First-principles data

As measured, HfN (Fm-3m) has a volume of 11.53 Å³/atom (diffraction). With r²SCAN, we obtain for B1 HfN an atomic volume of 11 Å3/atom. With GGA-PBEsol, we obtain for orthorhombic ZrTiNbN3 [Imm2, no. 44] an atomic volume of 11 Å3/atom. Calculations on monoclinic FeNiGeSi [P21, no. 4] with SevenNet-0 (machine-learned potential) yield an atomic volume of 12 Å3/atom. Calculations on half-Heusler TaFeSb [F-43m] with MACE-MPA-0 (machine-learned potential) yield an atomic volume of 17 Å3/atom. When ZnGeP2 (I-42d) is measured, the volume is 20.05 Å³/atom (diffraction). Calculations on chalcopyrite ZnGeP2 with SevenNet-0 (machine-learned potential) yield an atomic volume of 21 Å3/atom. With r²SCAN, we obtain for Al2ScGaN4 [Cm] an atomic volume of 9 Å3/atom. Calculations on zinc-blende SiGe with BLYP yield an atomic volume of 23 Å3/atom. With rev-vdW-DF2, we obtain for tetragonal HfZr2N3 [I4/mmm, no. 139] an atomic volume of 12 Å3/atom.